First-principles data

Cd₂SeTe in P3m1 | LDA | mean atomic volume 30.2 Å³ per atom
TiAs2S6 in R3 | r2SCANh+SOC | calculated minimum vertical band gap 2.217 eV
LiC in Immm | r2SCAN | ΔH_f -0.16 eV/atom; vs lab value: formation enthalpy -59.5 kJ/mol for Li2C2, or -0.154 eV/atom (orthorhombic, 298.15 K)
CdZn₃Te₄ in P4̄m2, (001) plane strained biaxially by +1.6% | r2SCAN | low-frequency dielectric constant 10.9
CdHgZnTe3 in P3m1 | mBJ | m_h* (harmonic average over directions) 0.222 m0
Ba₄AsP in P4/mmm | r2SCAN | lattice parameter a 5.495 angstrom | unit-cell edge length c 7.750 angstrom | density 4.649 g/cm^3 | mean nearest-neighbour distance 3.344 angstrom
MoNi₆Zn in P4/mmm | MACE-MPA-0 (machine-learned potential) | B_0 192 GPa
Hg₃Zn₃Se₄Te₂ in Cm, at 1.5 GPa | PET-OMat-S+D3(BJ) (machine-learned potential) | mean atomic volume 27.0 Å³ per atom
AuAgCl₆ in P312 | PBEsol (remark: without LO-TO splitting) | maximum zone-center phonon frequency (no LO-TO splitting) 301 cm^-1
MoS₂ (molybdenum(IV) sulfide) in R3m, in the unit cell of MoSe₂ | optB88-vdW | calculated minimum vertical band gap 1.298 eV
Sr2CdTeO6 in Fm-3m | HSE06 | calculated band gap 3.31 eV; vs lab value: Sr2CdTeO6 (P21/c): band gap 3.8 eV (powder, diffuse reflectance)
Ti₂CSi in P6₃/mmc, (0001) plane strained biaxially by +1% | HISS | N(E) within ~0.2 eV of E_F 0.274 states/eV per atom | energy difference ΔE with respect to the unstrained lattice 3.182 meV per atom | ⟨σ_∥⟩ (tension positive) 3.917 GPa
Ga₃AlP₂Sb₂ in Cmm2 | r2SCAN | mean atomic volume 24.4 Å³ per atom
SnO2 in Ibam, at 6 GPa | PBEsol+D3(BJ) | minimum optical phonon frequency ω_min at the Γ point (imaginary modes negative) 89.11 cm^-1
B4AsSb3 in R3m | r2SCAN | calculated minimum vertical band gap 1.038 eV
Sc₂In₂AlN₅ in R3̄m | PBEsol (remark: without LO-TO splitting) | maximum zone-center phonon frequency (no LO-TO splitting) 661 cm^-1
Y₂ScInN₄ in Cmmm | PET-MAD-S 1.6 (machine-learned potential) | B_0 167 GPa
TaAl in Immm | PBEsol | calculated band gap 0.00 eV; vs lab value: TaAl (phase not stated): band gap 0 eV (metallic, no gap)
Sr₂CoAuC in P4/mmm | PBEsol+DMFT | highest long-lived on-site d-electron moment in the paramagnetic (PM) phase 1.169 μB | largest instantaneous d-electron local moment 1.697 μB | quasiparticle mass renormalization 4.731
Sn₂SiS₂Se₄ in P3m1, at 3 GPa | HISS | calculated minimum vertical band gap 1.708 eV
TaV3Rh4 in I4/mmm | PBEsol | B_0 257 GPa
AlGaNP in P1, +2.25% uniaxial strain along [100] | PET-MAD-S 1.6 (machine-learned potential) | energy difference ΔE with respect to the unstrained lattice 3.798 meV per atom | uniaxial stress (tension positive) 3.506 GPa
B3 magnesium telluride, +2% axial strain along [110] at fixed cross-section | AM05 | energy difference ΔE with respect to the unstrained lattice 2.964 meV per atom | uniaxial stress (tension positive) 1.086 GPa
Ti₆ZnAs₂ in P6̄2m | mBEEF | ΔH_f -0.63 eV/atom